Computed values

1. C40 CrSi2, -1.2% uniaxial strain along [0001]: GW (G0W0 from PBE) calculated band gap 0.48 eV [experiment: unstrained CrSi2 (hexagonal C40, P6222): band gap 0.4 eV (quoted from earlier experiments)]
2. Y2SSe2 [No. 187], +2% biaxial strain in the (0001) plane, other dimensions held: HSE06@PBE calculated band gap 1.89 eV